crystal; symmetry; system; functional; result; observed
BiSbTe3; P2/m, #10; 2D sheet, 2 layers; DFT-PBE; ionisation energy 4.80 eV; -
Ga5P2As3; Cm; neutral As-on-P antisite, 30-atom cell, from the pure elements; DFT-r2SCAN; formation energy E_f 0.12 eV; -
NbTa2VO8; Cmm2, #35; -; WC; magnetization M 0.26 μ_B/atom; -
titanium dioxide(B); -; -; DFT-HSE06; computed minimum direct band gap 4.713 eV; TiO2 (anatase, I41/amd): smallest direct gap = 3.98 eV (experiment quoted from earlier work)